DFT (PBE) gives HfTi₃CN (Amm2, no. 38) (-3% strain applied along the [100] axis) a DOS near EF (about ±0.2 eV) of 0.578 states/eV per atom, a strain energy of 14.39 meV per atom and a uniaxial normal stress (compression negative) of -11.20 GPa.
DFT-LDA gives Ni₃In₂PBr (R3m, no. 160) (+2% biaxial strain parallel to (0001)) a DOS near EF (about ±0.2 eV) of 0.434 states/eV per atom and a strain energy of 5.401 meV per atom.
DFT (PBEsol) predicts that NbW₂CN₂ (Cm, no. 8) (biaxially strained by +1.5% in the (001) plane, cell otherwise fixed) has a DOS near EF (about ±0.2 eV) of 0.312 states/eV per atom, a strain energy of 12.50 meV per atom and a half-trace of the in-plane stress tensor (compression negative) of 12.69 GPa.
r2SCAN meta-GGA gives Ni₃PtSi₄ (Pm, no. 6) a DOS near EF (about ±0.2 eV) of 0.273 states/eV per atom.
DFT (PBEsol) gives KLaNb₂O₆ (P4/mmm, no. 123) a DOS near EF (about ±0.2 eV) of 0.271 states/eV per atom.
TPSS gives VPtTe₄ (P2/m, no. 10) a DOS near EF (about ±0.2 eV) of 0.492 states/eV per atom, a near-EF spin polarization of 37.50 % and a largest on-site spin moment of 1.655 Bohr magnetons.
r2SCAN meta-GGA predicts that TaNb₂P₃ (P3̄m1, no. 164) has a DOS near EF (about ±0.2 eV) of 0.694 states/eV per atom.
DFT (PBE) predicts that CsCuI3 (P63/mmc) has a DOS near EF (about ±0.2 eV) of 0.912 states/eV per atom.
rev-vdW-DF2 predicts that Ge₂PbC₃ (P3m1, no. 156) has a DOS near EF (about ±0.2 eV) of 0.190 states/eV per atom.
DFT-LDA gives CdAg (Pm-3m) a DOS near EF (about ±0.2 eV) of 0.238 states/eV per atom and a Fermi velocity averaged over the Fermi surface of 15.76 10⁵ m/s.
r2SCAN meta-GGA gives In2AlAs2Bi (P3m1) (at 3 GPa) a DOS near EF (about ±0.2 eV) of 0.060 states/eV per atom.
LDA (VWN) gives PtAgCu2 (C2/m) a DOS near EF (about ±0.2 eV) of 0.368 states/eV per atom and a Fermi velocity averaged over the Fermi surface of 7.052 10⁵ m/s.
DFT (PBEsol) predicts that Cu has a DOS near EF (about ±0.2 eV) of 0.298 states/eV per atom, a Fermi velocity averaged over the Fermi surface of 10.94 10⁵ m/s, a GH of 58.54 GPa, a polycrystalline Young's modulus (Hill) of 157.1 GPa, an elastic stiffness coefficient c11 of 205.6 GPa and an elastic stiffness coefficient c12 of 146.0 GPa. In experiments on Cu (Fm-3m), the shear modulus is 44.1 GPa (291 K), the Young's modulus is 125 GPa (annealed), the C11 is 170 GPa (fcc) and the C12 is 121 GPa (fcc, single crystal).
revPBE gives ordered Zr₀.₂₅Hf₀.₇₅N (Cmmm, no. 65) (at the lattice parameters of ZrTi₃N₄) a DOS near EF (about ±0.2 eV) of 0.255 states/eV per atom.
r2SCAN meta-GGA gives RuPtPdNi (Pmmm, no. 47) a DOS near EF (about ±0.2 eV) of 1.389 states/eV per atom and a Fermi velocity averaged over the Fermi surface of 3.058 10⁵ m/s.
DFT (PBE) gives GaAlNAs (P3m1, no. 156) a DOS near EF (about ±0.2 eV) of 0.133 states/eV per atom.
DFT (PBE) predicts that AuInS₂ (C2/m, no. 12) has a DOS near EF (about ±0.2 eV) of 0.292 states/eV per atom and a Fermi velocity averaged over the Fermi surface of 5.114 10⁵ m/s.
DFT (PBEsol) predicts that Pb₂ZrNbO₆ (P4mm, no. 99) has a DOS near EF (about ±0.2 eV) of 0.282 states/eV per atom and a total-energy difference E − E_P4/mmm of -8.51 meV per atom.
DFT-LDA gives LaCrGe₃ (P6₃/mmc, no. 194) a DOS near EF (about ±0.2 eV) of 0.373 states/eV per atom, a near-EF spin polarization of -46.34 % and a largest on-site spin moment of 1.236 Bohr magnetons. When it is measured, the ordered moment is 1.22 μB (hexagonal BaNiO3-type, for Cr, neutron diffraction).
DFT (PBE) predicts that YMoSi (P4/nmm, no. 129) (at the lattice parameters of YMnSi) has a DOS near EF (about ±0.2 eV) of 0.889 states/eV per atom.
DFT-LDA predicts that NbTiO4 (P4/mmm) (+0.8% uniaxial strain along [001]) has a DOS near EF (about ±0.2 eV) of 0.709 states/eV per atom, a near-EF spin polarization of 67.68 % and a largest on-site spin moment of 0.440 Bohr magnetons.
rev-vdW-DF2 predicts that WReS4 (P-6m2) has a DOS near EF (about ±0.2 eV) of 0.547 states/eV per atom, a near-EF spin polarization of 15.15 % and a largest on-site spin moment of 0.396 Bohr magnetons.
r2SCAN meta-GGA predicts that ordered InP₀.₂₅Sb₀.₇₅ (P3m1, no. 156) (-1.6% biaxial strain parallel to (0001)) has a DOS near EF (about ±0.2 eV) of 0.033 states/eV per atom.
r2SCAN meta-GGA gives WSiC₂ (P3m1, no. 156) (+0.5% strain applied along the [112̄0] axis) a DOS near EF (about ±0.2 eV) of 0.342 states/eV per atom.